Relaxed structures from a DFT study of Nb on Ga's site in GaSb (F-43m)

They can include metastable forms and reference structures, such as a clean host or a free molecule. Learned potentials proposed many of the starting structures, and made any amorphous part.

A periodic cell (Ga63NbSb64, charge -2, atomic moments summing to 1.3 μB), relaxed in r2SCAN+rVV10:
128
Lattice="-12.2093 0 12.2093 0 12.2093 12.2093 -12.2093 12.2093 0" pbc="T T T"
Ga -9.164 6.13 3.045
Ga -6.099 3.064 3.055
Sb -10.685 10.717 4.524
Sb -13.744 13.74 4.534
Sb -4.576 4.603 4.582
Sb -7.634 7.662 4.573
Ga 0.001 6.045 6.047
Ga -3.046 3.046 6.086
Ga -9.153 3.064 6.11
Ga -6.106 6.133 6.1
Ga -9.185 9.194 6.08
Ga -12.221 12.209 6.063
Sb -7.626 4.605 7.63
Sb -10.683 7.644 7.619
Sb -4.572 7.654 7.632
Sb -13.738 10.691 7.62
Sb -7.63 10.683 7.631
Sb -16.797 13.74 7.617
Sb -10.688 13.732 7.61
Sb -13.741 16.793 7.629
Ga -12.218 9.157 9.149
Ga -15.269 12.209 9.146
Ga -12.204 15.261 9.145
Ga -6.117 3.049 9.156
Ga -9.173 6.112 9.163
Ga -3.03 6.156 9.165
Ga -6.086 9.174 9.17
Ga -9.157 12.217 9.152
Ga -6.079 15.25 9.169
Sb -10.678 4.562 10.669
Sb -13.733 7.627 10.682
Sb -7.63 7.636 10.676
Sb -16.793 10.689 10.679
Sb -10.684 10.685 10.678
Sb -4.6 10.703 10.723
Nb -1.507 10.785 10.709
Sb -19.874 13.739 10.669
Sb -13.736 13.738 10.677
Sb -7.627 13.735 10.693
Sb -16.778 16.798 10.664
Sb -10.693 16.799 10.683
Sb -13.713 19.921 10.684
Ga -12.215 6.07 12.199
Ga -6.147 6.055 12.193
Ga -15.264 9.156 12.199
Ga -9.16 9.151 12.211
Ga -18.346 12.21 12.195
Ga -12.209 12.21 12.207
Ga -6.096 12.228 12.25
Ga -15.265 15.266 12.207
Ga -9.16 15.271 12.208
Ga -12.201 18.361 12.212
Ga -21.48 15.157 12.254
Ga -15.327 21.392 12.361
Sb -23.161 13.509 13.455
Sb -13.627 23.027 13.602
Sb -13.746 4.562 13.736
Sb -16.792 7.639 13.731
Sb -10.687 7.614 13.724
Sb -19.885 10.712 13.728
Sb -13.734 10.683 13.733
Sb -7.634 10.682 13.74
Sb -16.796 13.734 13.723
Sb -10.68 13.736 13.737
Sb -4.566 13.762 13.743
Sb -19.884 16.725 13.707
Sb -13.729 16.801 13.723
Sb -7.631 16.802 13.737
Sb -16.829 19.773 13.746
Sb -10.68 19.878 13.737
Ga -21.47 12.336 15.148
Ga -24.366 15.155 15.134
Ga -15.249 6.11 15.246
Ga -18.33 9.19 15.232
Ga -3.03 12.166 15.198
Ga -21.37 18.275 15.243
Ga -12.26 21.424 15.201
Ga -12.202 9.148 15.256
Ga -15.26 12.217 15.259
Ga -9.154 12.202 15.268
Ga -18.33 15.25 15.264
Ga -12.208 15.27 15.258
Ga -15.254 18.301 15.282
Ga -18.317 21.353 15.262
Sb -22.909 16.723 16.725
Sb -13.734 7.634 16.789
Sb -16.776 10.679 16.786
Sb -10.679 10.681 16.787
Sb -19.845 13.698 16.772
Sb -13.721 13.733 16.792
Sb -7.628 13.743 16.791
Sb -16.784 16.765 16.793
Sb -10.681 16.801 16.787
Sb -19.844 19.814 16.769
Sb -13.728 19.864 16.774
Sb -16.783 22.894 16.768
Ga -15.235 9.176 18.338
Ga -18.295 12.207 18.322
Ga -12.17 12.222 18.332
Ga -21.354 15.248 18.286
Ga -15.245 15.256 18.331
Ga -18.31 18.301 18.311
Ga -12.221 18.319 18.316
Ga -21.35 21.352 18.299
Ga -15.27 21.364 18.308
Ga -18.318 24.404 18.309
Sb -13.676 10.687 19.841
Sb -19.822 16.757 19.835
Sb -22.857 19.756 19.777
Sb -16.788 19.834 19.838
Sb -19.856 22.894 19.845
Sb -16.74 13.713 19.878
Sb -10.674 13.762 19.853
Sb -13.717 16.771 19.862
Ga -24.238 21.362 21.293
Ga -12.256 15.196 21.427
Ga -21.335 18.29 21.367
Ga -15.262 18.302 21.365
Ga -18.318 21.362 21.358
Ga -21.428 24.377 21.391
Ga -15.145 12.408 21.496
Sb -16.765 16.771 22.909
Sb -19.854 19.861 22.896
Sb -23.033 23.013 22.986
Sb -13.358 13.655 23.266
Ga -15.2 15.194 24.368
Ga -18.311 18.318 24.405
Ga -21.427 21.424 24.366

A periodic cell (Ga63NbSb64, charge -1, atomic moments summing to 1.9 μB), relaxed in r2SCAN+rVV10:
128
Lattice="-12.2093 0 12.2093 0 12.2093 12.2093 -12.2093 12.2093 0" pbc="T T T"
Ga -6.097 3.068 3.061
Ga -9.154 6.123 3.055
Sb -10.686 10.712 4.534
Sb -13.732 13.751 4.549
Sb -4.57 4.603 4.585
Sb -7.63 7.66 4.579
Ga -3.049 3.047 6.095
Ga -9.148 3.068 6.113
Ga -12.216 6.103 6.113
Ga -6.107 6.124 6.101
Ga -0.017 6.056 6.052
Ga -9.179 9.188 6.087
Ga -12.219 12.208 6.075
Ga -6.137 12.209 6.07
Sb -7.623 4.603 7.638
Sb -10.686 7.646 7.624
Sb -4.576 7.646 7.632
Sb -13.736 10.691 7.625
Sb -7.631 10.689 7.633
Sb -16.793 13.735 7.624
Sb -10.691 13.736 7.617
Sb -13.742 16.793 7.635
Ga -12.225 3.016 9.211
Ga -6.111 3.049 9.158
Ga -15.259 6.101 9.16
Ga -9.163 6.124 9.163
Ga -3.045 6.14 9.162
Ga -12.216 9.162 9.154
Ga -6.068 9.186 9.165
Ga -15.266 12.208 9.152
Ga -9.159 12.22 9.153
Ga -12.206 15.261 9.152
Ga -9.141 18.303 9.16
Sb -10.669 4.578 10.688
Sb -13.733 7.634 10.685
Sb -7.62 7.657 10.68
Sb -16.792 10.691 10.682
Sb -10.683 10.689 10.681
Sb -4.531 10.72 10.704
Sb -13.736 13.738 10.681
Sb -7.624 13.737 10.689
Sb -19.866 13.752 10.686
Sb -16.782 16.795 10.676
Sb -10.685 16.792 10.686
Sb -13.715 19.881 10.699
Nb -1.447 10.756 10.764
Ga -18.306 6.103 12.202
Ga -12.212 6.092 12.205
Ga -6.156 6.057 12.19
Ga -15.264 9.161 12.203
Ga -9.158 9.163 12.213
Ga -18.34 12.209 12.2
Ga -12.21 12.21 12.208
Ga -6.078 12.235 12.238
Ga -15.264 15.262 12.211
Ga -9.151 15.267 12.215
Ga -12.187 18.337 12.231
Ga -21.476 15.165 12.27
Ga -15.294 21.352 12.396
Sb -23.159 13.522 13.465
Sb -13.729 4.576 13.747
Sb -16.793 7.644 13.732
Sb -10.685 7.631 13.732
Sb -19.881 10.711 13.732
Sb -13.737 10.689 13.735
Sb -7.626 10.692 13.735
Sb -16.798 13.737 13.728
Sb -10.681 13.738 13.736
Sb -19.89 16.742 13.711
Sb -13.731 16.792 13.732
Sb -7.627 16.799 13.741
Sb -10.673 19.868 13.746
Sb -13.64 23.01 13.654
Sb -4.56 13.761 13.753
Sb -16.853 19.772 13.755
Ga -21.486 12.315 15.139
Ga -24.356 15.165 15.149
Ga -18.33 9.186 15.239
Ga -21.377 18.288 15.249
Ga -12.249 21.4 15.224
Ga -15.24 24.397 15.232
Ga -15.253 6.122 15.254
Ga -12.203 9.163 15.26
Ga -6.116 9.155 15.271
Ga -15.263 12.22 15.26
Ga -9.151 12.216 15.267
Ga -18.338 15.258 15.253
Ga -12.202 15.267 15.267
Ga -15.257 18.303 15.276
Sb -19.882 13.72 16.743
Sb -22.915 16.742 16.736
Sb -13.737 7.655 16.797
Sb -16.783 10.688 16.787
Sb -10.682 10.692 16.792
Sb -13.727 13.737 16.793
Sb -7.625 13.747 16.793
Sb -16.798 16.78 16.783
Sb -10.677 16.8 16.792
Sb -19.85 19.824 16.776
Sb -13.736 19.851 16.784
Sb -16.78 22.891 16.778
Ga -15.251 9.185 18.348
Ga -9.144 9.155 18.3
Ga -12.178 12.235 18.34
Ga -21.374 15.257 18.287
Ga -15.253 15.277 18.313
Ga -18.315 18.311 18.312
Ga -15.265 21.363 18.316
Ga -18.317 24.41 18.311
Sb -16.817 13.75 19.809
Sb -19.845 16.778 19.828
Sb -22.871 19.772 19.773
Sb -16.787 19.835 19.841
Sb -19.849 22.891 19.848
Sb -13.71 10.716 19.886
Sb -10.665 13.761 19.859
Sb -13.725 16.773 19.866
Ga -24.226 21.352 21.336
Ga -15.212 12.45 21.411
Ga -18.314 15.276 21.373
Ga -18.312 21.363 21.363
Ga -21.395 24.398 21.389
Sb -16.762 16.772 22.902
Sb -19.844 19.85 22.892
Sb -22.975 23.015 22.993
Sb -13.493 13.646 23.134
Ga -15.208 15.223 24.401
Ga -21.403 21.4 24.379

A periodic cell (Ga63NbSb64, charge +1, atomic moments summing to 0.8 μB), relaxed in r2SCAN+rVV10:
128
Lattice="-12.2093 0 12.2093 0 12.2093 12.2093 -12.2093 12.2093 0" pbc="T T T"
Ga -6.097 6.103 0.007
Ga -6.103 3.054 3.053
Ga -9.157 6.109 3.052
Ga -12.211 9.131 3.079
Sb -4.579 4.58 4.58
Sb -7.631 7.632 4.577
Sb -10.686 10.683 4.581
Sb -13.736 13.732 4.58
Ga -6.103 0.001 6.104
Ga -9.156 3.054 6.107
Ga -3.052 3.054 6.104
Ga -12.203 6.103 6.107
Ga -6.103 6.112 6.105
Ga -0.004 6.102 6.101
Ga -15.26 9.158 6.108
Ga -9.16 9.162 6.103
Ga -12.209 12.214 6.109
Ga -6.105 12.207 6.104
Sb -7.628 4.58 7.629
Sb -10.684 7.63 7.633
Sb -4.575 7.632 7.633
Sb -13.736 10.681 7.632
Sb -7.634 10.679 7.633
Sb -16.788 13.734 7.629
Sb -10.681 13.736 7.634
Sb -13.738 16.784 7.632
Ga -12.213 3.068 9.143
Ga 0.002 9.132 9.131
Ga -21.341 12.206 9.134
Ga -6.104 3.056 9.156
Ga -15.26 6.107 9.157
Ga -9.158 6.106 9.156
Ga -3.05 6.109 9.159
Ga -18.307 9.158 9.156
Ga -12.21 9.162 9.158
Ga -6.104 9.162 9.159
Ga -15.261 12.215 9.156
Ga -9.157 12.213 9.158
Ga -12.211 15.265 9.158
Ga -9.155 18.311 9.157
Sb -10.687 4.581 10.684
Sb -13.737 7.631 10.682
Sb -7.634 7.629 10.681
Sb -16.785 10.682 10.681
Sb -10.683 10.682 10.684
Sb -4.582 10.686 10.684
Sb -19.836 13.732 10.682
Sb -13.735 13.733 10.683
Sb -7.633 13.736 10.683
Sb -16.787 16.784 10.68
Sb -10.68 16.782 10.682
Sb -13.733 19.833 10.686
Ga -15.274 3.069 12.208
Ga -9.148 3.065 12.206
Ga -12.208 6.113 12.21
Ga -6.116 6.097 12.203
Ga -21.333 9.128 12.21
Ga -3.086 9.126 12.207
Ga -15.261 9.162 12.208
Ga -9.157 9.162 12.21
Ga -18.308 12.213 12.209
Ga -12.209 12.212 12.21
Ga -6.109 12.213 12.211
Ga -15.26 15.266 12.207
Ga -9.156 15.265 12.213
Ga -12.208 18.309 12.21
Nb -12.208 24.374 12.21
Sb -13.732 4.581 13.732
Sb -16.783 7.63 13.737
Sb -10.68 7.632 13.738
Sb -19.836 10.684 13.734
Sb -13.735 10.681 13.736
Sb -7.633 10.681 13.739
Sb -16.783 13.736 13.737
Sb -10.683 13.732 13.736
Sb -4.579 13.733 13.736
Sb -19.839 16.787 13.736
Sb -13.736 16.783 13.738
Sb -7.63 16.784 13.739
Sb -16.81 19.815 13.737
Sb -10.684 19.834 13.735
Sb -22.856 13.768 13.776
Sb -13.799 22.824 13.792
Ga -12.21 3.068 15.274
Ga -15.259 6.106 15.263
Ga -9.158 6.106 15.261
Ga -18.314 9.163 15.26
Ga -12.208 9.162 15.262
Ga -6.11 9.156 15.263
Ga -21.35 12.218 15.279
Ga -15.26 12.213 15.262
Ga -9.156 12.215 15.264
Ga -3.074 12.207 15.283
Ga -18.314 15.264 15.261
Ga -12.207 15.265 15.262
Ga -15.264 18.31 15.263
Sb -13.734 7.63 16.787
Sb -16.784 10.679 16.786
Sb -10.681 10.681 16.787
Sb -19.829 13.735 16.799
Sb -13.736 13.737 16.786
Sb -7.628 13.735 16.79
Sb -22.893 16.791 16.794
Sb -16.791 16.783 16.791
Sb -10.678 16.783 16.788
Sb -19.842 19.834 16.787
Sb -13.739 19.819 16.804
Sb -16.799 22.886 16.799
Ga -15.257 9.163 18.317
Ga -9.157 9.156 18.31
Ga -12.208 12.214 18.31
Ga -21.367 15.264 18.314
Ga -15.261 15.265 18.314
Ga -18.314 18.316 18.314
Sb -13.732 10.685 19.838
Sb -16.799 13.736 19.83
Sb -10.682 13.733 19.84
Sb -19.838 16.783 19.837
Sb -13.735 16.793 19.832
Sb -22.889 19.82 19.824
Sb -16.785 19.835 19.841
Sb -19.826 22.886 19.826
Ga -15.28 12.22 21.348
Ga -18.314 15.266 21.367
Sb -22.829 22.825 22.832
Sb -13.774 13.766 22.854
Sb -16.794 16.792 22.893
Sb -19.819 19.818 22.889

A periodic cell (Ga63NbSb64, atomic moments summing to 1.4 μB), relaxed in r2SCAN+rVV10:
128
Lattice="-12.2093 0 12.2093 0 12.2093 12.2093 -12.2093 12.2093 0" pbc="T T T"
Ga -3.067 3.067 0.002
Ga -6.099 6.099 0.006
Ga -9.131 9.13 -0.001
Ga -3.074 0 3.074
Ga -6.104 3.052 3.053
Ga -0.002 3.067 3.067
Ga -9.156 6.106 3.053
Ga -3.052 6.104 3.053
Ga -12.209 9.13 3.079
Ga -6.106 9.158 3.053
Ga -9.137 12.206 3.072
Sb -4.578 4.578 4.578
Sb -7.63 7.631 4.579
Sb -10.684 10.681 4.579
Sb -13.737 13.735 4.579
Ga -6.104 0.002 6.105
Ga -9.156 3.052 6.105
Ga -3.052 3.052 6.104
Ga -12.204 6.099 6.11
Ga -6.105 6.104 6.105
Ga -0.004 6.099 6.1
Ga -15.26 9.157 6.108
Ga -9.157 9.159 6.104
Ga -3.052 9.158 6.106
Ga -12.21 12.209 6.103
Ga -6.104 12.205 6.105
Ga -9.157 15.26 6.106
Sb -7.631 4.578 7.631
Sb -10.68 7.631 7.63
Sb -4.579 7.631 7.63
Sb -13.734 10.683 7.631
Sb -7.63 10.681 7.631
Sb -16.788 13.736 7.631
Sb -10.684 13.734 7.63
Sb -13.736 16.787 7.631
Ga -9.135 -0.001 9.135
Ga -12.207 3.067 9.142
Ga -3.07 12.205 9.14
Ga -12.208 21.34 9.132
Ga -6.105 3.052 9.157
Ga -15.26 6.105 9.159
Ga -9.157 6.105 9.157
Ga -3.053 6.106 9.156
Ga -18.31 9.156 9.159
Ga -12.208 9.156 9.157
Ga -6.103 9.158 9.158
Ga -15.262 12.209 9.157
Ga -9.156 12.209 9.156
Ga -12.208 15.262 9.157
Ga -6.105 15.26 9.158
Ga -9.157 18.31 9.158
Sb -10.682 4.579 10.683
Sb -13.735 7.631 10.683
Sb -7.63 7.63 10.681
Sb -16.787 10.683 10.684
Sb -10.682 10.683 10.683
Sb -4.579 10.681 10.685
Sb -19.84 13.734 10.681
Sb -13.736 13.736 10.683
Sb -7.63 13.734 10.683
Sb -16.787 16.787 10.681
Sb -10.684 16.788 10.685
Sb -13.736 19.839 10.681
Ga -9.141 3.068 12.207
Ga -12.209 6.104 12.21
Ga -6.109 6.1 12.205
Ga -3.077 9.131 12.21
Ga -15.262 9.156 12.21
Ga -9.156 9.156 12.209
Ga -18.316 12.209 12.209
Ga -12.209 12.21 12.21
Ga -6.103 12.209 12.21
Ga -15.262 15.262 12.21
Ga -9.156 15.262 12.209
Ga -12.209 18.317 12.21
Nb -12.209 24.402 12.211
Sb -13.735 4.579 13.736
Sb -16.788 7.631 13.738
Sb -10.683 7.631 13.735
Sb -19.839 10.681 13.734
Sb -13.735 10.683 13.736
Sb -7.631 10.683 13.734
Sb -16.788 13.734 13.735
Sb -10.682 13.736 13.736
Sb -4.578 13.734 13.738
Sb -19.834 16.792 13.737
Sb -13.733 16.788 13.733
Sb -7.631 16.786 13.737
Sb -16.802 19.823 13.739
Sb -10.681 19.839 13.737
Sb -22.849 13.772 13.777
Sb -13.787 22.836 13.788
Ga -9.158 6.105 15.261
Ga -12.21 9.156 15.262
Ga -6.107 9.157 15.26
Ga -15.262 12.209 15.263
Ga -9.157 12.209 15.262
Ga -18.312 15.26 15.261
Ga -12.21 15.262 15.263
Ga -15.261 18.31 15.261
Sb -13.737 7.631 16.788
Sb -16.787 10.681 16.788
Sb -10.684 10.683 16.788
Sb -19.83 13.736 16.797
Sb -13.735 13.734 16.788
Sb -7.63 13.735 16.788
Sb -22.891 16.792 16.793
Sb -16.787 16.786 16.788
Sb -10.681 16.787 16.788
Sb -19.84 19.838 16.787
Sb -13.739 19.823 16.804
Sb -16.798 22.887 16.798
Ga -9.158 9.156 18.311
Ga -12.208 12.209 18.316
Ga -15.261 15.26 18.313
Ga -18.314 18.313 18.314
Sb -13.733 10.68 19.839
Sb -16.795 13.734 19.832
Sb -10.68 13.735 19.84
Sb -19.839 16.785 19.841
Sb -13.737 16.791 19.835
Sb -22.889 19.823 19.825
Sb -16.787 19.838 19.84
Sb -19.828 22.886 19.829
Sb -22.841 22.838 22.842
Sb -13.775 13.771 22.853
Sb -16.793 16.792 22.892
Sb -19.823 19.823 22.889

A periodic cell (Ga63NbSb64, charge -2, atomic moments summing to 1.3 μB), relaxed in r2SCAN+rVV10:
128
Lattice="-12.2093 0 12.2093 0 12.2093 12.2093 -12.2093 12.2093 0" pbc="T T T"
Ga -9.163 6.128 3.044
Ga -6.099 3.063 3.054
Sb -10.682 10.706 4.528
Sb -13.737 13.742 4.53
Sb -4.575 4.597 4.579
Sb -7.633 7.653 4.571
Ga -3.045 3.044 6.086
Ga -9.152 3.065 6.108
Ga -6.105 6.128 6.1
Ga -9.181 9.186 6.078
Ga -12.219 12.211 6.062
Ga -6.085 12.199 6.12
Ga -12.207 18.261 6.054
Sb -7.626 4.599 7.63
Sb -10.681 7.64 7.617
Sb -4.575 7.649 7.63
Sb -13.736 10.689 7.616
Sb -7.635 10.678 7.631
Sb -16.793 13.737 7.619
Sb -10.69 13.732 7.611
Sb -13.743 16.792 7.631
Ga -12.217 9.158 9.147
Ga -15.267 12.208 9.149
Ga -12.204 15.263 9.148
Ga -6.118 3.045 9.157
Ga -9.173 6.11 9.162
Ga -3.033 6.154 9.165
Ga -6.094 9.167 9.165
Ga -9.159 12.218 9.15
Ga -6.088 15.257 9.171
Sb -10.678 4.555 10.667
Sb -13.733 7.627 10.681
Sb -7.629 7.63 10.679
Sb -16.797 10.687 10.68
Sb -10.683 10.683 10.678
Sb -4.602 10.683 10.718
Nb -1.528 10.792 10.687
Sb -19.881 13.742 10.675
Sb -13.737 13.739 10.678
Sb -7.632 13.735 10.689
Sb -16.778 16.795 10.663
Sb -10.692 16.799 10.685
Sb -13.717 19.921 10.683
Ga -12.214 6.069 12.199
Ga -6.143 6.056 12.2
Ga -15.267 9.156 12.2
Ga -9.158 9.154 12.211
Ga -18.348 12.212 12.196
Ga -12.21 12.211 12.207
Ga -6.094 12.232 12.242
Ga -15.266 15.268 12.209
Ga -9.16 15.272 12.207
Ga -12.204 18.363 12.209
Ga -21.485 15.16 12.27
Ga -15.317 21.395 12.365
Sb -23.125 13.48 13.486
Sb -13.599 23.033 13.585
Sb -13.745 4.555 13.736
Sb -16.796 7.637 13.735
Sb -10.688 7.615 13.724
Sb -19.881 10.707 13.731
Sb -13.736 10.68 13.733
Sb -7.629 10.683 13.737
Sb -16.795 13.731 13.724
Sb -10.681 13.738 13.735
Sb -4.561 13.759 13.742
Sb -19.883 16.727 13.711
Sb -13.728 16.801 13.72
Sb -7.633 16.798 13.737
Sb -16.823 19.773 13.749
Sb -10.68 19.875 13.735
Ga -24.349 15.155 15.133
Ga -15.25 6.108 15.244
Ga -18.334 9.186 15.234
Ga -21.445 12.325 15.177
Ga -21.371 18.281 15.246
Ga -12.255 21.428 15.195
Ga -15.224 24.373 15.19
Ga -12.203 9.15 15.258
Ga -15.261 12.217 15.259
Ga -9.156 12.205 15.265
Ga -18.323 15.254 15.261
Ga -12.21 15.273 15.256
Ga -15.249 18.301 15.284
Ga -18.313 21.357 15.264
Sb -22.906 16.723 16.73
Sb -13.736 7.631 16.788
Sb -16.784 10.68 16.781
Sb -10.681 10.681 16.791
Sb -19.825 13.71 16.786
Sb -13.722 13.733 16.786
Sb -7.63 13.742 16.786
Sb -16.784 16.766 16.792
Sb -10.679 16.798 16.783
Sb -19.841 19.817 16.772
Sb -13.721 19.865 16.767
Sb -16.776 22.9 16.766
Ga -15.248 9.172 18.326
Ga -12.175 12.229 18.331
Ga -6.11 12.196 18.307
Ga -21.356 15.249 18.29
Ga -15.24 15.263 18.323
Ga -18.31 18.303 18.312
Ga -12.218 18.321 18.309
Ga -21.351 21.355 18.305
Ga -15.267 21.365 18.303
Sb -13.682 10.67 19.827
Sb -19.827 16.759 19.833
Sb -22.861 19.765 19.788
Sb -16.788 19.838 19.837
Sb -19.858 22.899 19.85
Sb -16.752 13.732 19.865
Sb -10.672 13.761 19.856
Sb -13.718 16.778 19.855
Ga -24.238 21.378 21.307
Ga -12.266 15.198 21.421
Ga -21.335 18.292 21.37
Ga -15.263 18.306 21.363
Ga -18.323 21.363 21.36
Ga -21.436 24.374 21.403
Ga -15.163 12.406 21.466
Sb -16.772 16.776 22.905
Sb -19.859 19.862 22.902
Sb -23.046 23.03 23.023
Sb -13.374 13.655 23.25
Ga -15.204 15.199 24.359
Ga -18.316 18.32 24.407
Ga -21.429 21.429 24.372

A periodic cell (Ga63NbSb64, charge -1, atomic moments summing to 1.9 μB), relaxed in r2SCAN+rVV10:
128
Lattice="-12.2093 0 12.2093 0 12.2093 12.2093 -12.2093 12.2093 0" pbc="T T T"
Ga -6.097 3.062 3.058
Ga -9.155 6.116 3.054
Sb -10.673 10.704 4.544
Sb -13.718 13.754 4.541
Sb -4.57 4.59 4.581
Sb -7.63 7.647 4.577
Ga -9.149 3.064 6.111
Ga -12.217 6.109 6.107
Ga -6.109 6.113 6.099
Ga -0.011 6.067 6.058
Ga -15.264 9.161 6.106
Ga -9.174 9.176 6.094
Ga -3.045 9.171 6.13
Ga -12.214 12.215 6.074
Ga -6.142 12.201 6.066
Ga -15.253 15.251 6.092
Sb -7.625 4.591 7.637
Sb -10.683 7.634 7.629
Sb -4.579 7.635 7.628
Sb -13.732 10.693 7.624
Sb -7.63 10.683 7.633
Sb -16.792 13.737 7.625
Sb -10.686 13.735 7.62
Sb -13.74 16.791 7.63
Ga -15.26 6.104 9.157
Ga -9.169 6.106 9.166
Ga -3.047 6.131 9.16
Ga -18.313 9.161 9.155
Ga -12.215 9.162 9.152
Ga -6.078 9.172 9.161
Ga -15.266 12.211 9.152
Ga -9.158 12.219 9.153
Ga -18.323 15.253 9.164
Ga -12.207 15.264 9.152
Ga -9.145 18.312 9.166
Sb -10.673 4.563 10.699
Sb -13.735 7.635 10.682
Sb -7.629 7.644 10.675
Sb -16.794 10.693 10.686
Sb -10.68 10.685 10.678
Sb -4.548 10.7 10.701
Nb -1.476 10.759 10.735
Sb -13.736 13.737 10.68
Sb -7.627 13.736 10.686
Sb -19.873 13.755 10.696
Sb -16.786 16.793 10.678
Sb -10.69 16.794 10.686
Sb -13.724 19.879 10.689
Ga -18.312 6.109 12.201
Ga -12.213 6.096 12.204
Ga -6.152 6.067 12.196
Ga -15.267 9.162 12.204
Ga -9.158 9.162 12.212
Ga -18.343 12.214 12.205
Ga -12.212 12.208 12.207
Ga -6.082 12.237 12.231
Ga -15.265 15.264 12.21
Ga -9.156 15.269 12.212
Ga -12.193 18.347 12.226
Ga -21.472 15.172 12.3
Ga -15.275 21.358 12.404
Sb -23.123 13.5 13.498
Sb -13.597 23.03 13.633
Sb -13.717 4.561 13.741
Sb -16.788 7.633 13.736
Sb -10.684 7.628 13.733
Sb -19.873 10.704 13.744
Sb -13.739 10.685 13.737
Sb -7.628 10.69 13.73
Sb -16.797 13.735 13.731
Sb -10.684 13.734 13.733
Sb -4.556 13.755 13.747
Sb -19.88 16.751 13.725
Sb -13.732 16.794 13.728
Sb -7.625 16.793 13.737
Sb -10.669 19.866 13.748
Sb -16.848 19.783 13.758
Ga -15.249 6.104 15.248
Ga -18.323 9.176 15.243
Ga -21.465 12.309 15.162
Ga -24.324 15.171 15.152
Ga -12.24 21.408 15.223
Ga -15.221 24.394 15.22
Ga -12.206 9.161 15.26
Ga -6.109 9.171 15.274
Ga -15.265 12.22 15.261
Ga -9.153 12.216 15.266
Ga -18.324 15.266 15.26
Ga -12.207 15.269 15.263
Ga -21.367 18.308 15.26
Ga -15.252 18.313 15.273
Sb -22.901 16.751 16.746
Sb -13.741 7.642 16.787
Sb -16.783 10.682 16.788
Sb -10.688 10.69 16.791
Sb -19.872 13.729 16.751
Sb -13.731 13.736 16.791
Sb -7.625 13.741 16.791
Sb -16.787 16.787 16.785
Sb -10.681 16.793 16.792
Sb -19.841 19.841 16.785
Sb -13.73 19.859 16.778
Sb -16.769 22.902 16.775
Ga -9.144 9.17 18.309
Ga -12.187 12.237 18.338
Ga -21.367 15.264 18.301
Ga -15.249 15.279 18.313
Ga -18.314 18.315 18.314
Ga -18.315 24.41 18.314
Sb -16.839 13.763 19.789
Sb -19.843 16.786 19.839
Sb -22.869 19.786 19.782
Sb -16.788 19.839 19.84
Sb -13.715 10.699 19.87
Sb -10.668 13.756 19.86
Sb -13.723 16.778 19.859
Sb -19.852 22.902 19.858
Ga -15.262 12.413 21.364
Ga -12.23 15.23 21.41
Ga -18.316 15.279 21.379
Ga -24.218 21.367 21.358
Ga -21.407 24.396 21.406
Sb -16.768 16.779 22.903
Sb -19.849 19.858 22.897
Sb -13.582 13.647 23.04
Sb -22.993 23.045 23.041
Ga -15.217 15.228 24.393
Ga -21.405 21.41 24.387

A periodic cell (Ga26NbSb27, charge +1, net moment 1 μB), relaxed in HSE06 with forces of up to 0.14 eV/Å left:
54
Lattice="9.157 0 -9.157 0 9.157 -9.157 9.157 9.157 0" pbc="T T T"
Sb 10.62 10.695 -16.853
Sb 13.701 13.711 -16.79
Sb 16.686 16.71 -16.71
Ga 12.204 9.176 -15.266
Sb 10.683 7.649 -13.737
Sb 7.644 10.688 -13.718
Sb 13.731 10.714 -13.737
Sb 10.686 13.723 -13.745
Sb 16.785 13.725 -13.728
Sb 13.737 16.785 -13.737
Ga 6.115 6.11 -12.201
Ga 9.161 9.153 -12.196
Ga 15.26 9.178 -12.206
Ga 12.203 12.215 -12.193
Sb 10.796 16.722 -10.753
Sb 10.688 4.602 -10.687
Sb 7.633 7.636 -10.677
Sb 13.732 7.645 -10.686
Sb 4.602 10.695 -10.676
Sb 10.683 10.687 -10.679
Sb 7.637 13.735 -10.671
Sb 13.76 13.721 -10.679
Sb 16.829 10.731 -10.641
Ga 9.157 6.109 -9.155
Ga 6.113 9.156 -9.152
Ga 12.203 9.154 -9.157
Ga 9.159 12.2 -9.154
Nb 9.131 18.147 -9.179
Ga 6.104 3.068 -9.118
Ga 3.105 6.073 -9.121
Sb 7.63 4.602 -7.621
Sb 4.588 7.648 -7.62
Sb 10.68 7.637 -7.634
Sb 7.633 10.686 -7.63
Sb 13.716 10.693 -7.636
Sb 10.682 13.731 -7.637
Ga 6.073 0.063 -6.073
Ga 3.053 3.066 -6.098
Ga 9.132 3.064 -6.097
Ga 0.029 6.079 -6.072
Ga 6.104 6.119 -6.087
Ga 12.199 6.109 -6.111
Ga 9.154 9.152 -6.111
Ga 6.11 12.214 -6.118
Sb 4.581 4.587 -4.575
Sb 7.633 7.649 -4.568
Sb 10.675 10.688 -4.596
Ga 3.094 0.065 -3.086
Ga 0.036 3.076 -3.066
Ga 6.114 3.067 -3.054
Ga 3.06 6.119 -3.061
Ga 9.14 6.081 -3.076
Ga 3.043 3.052 -0.031
Ga 6.051 6.065 -0.021
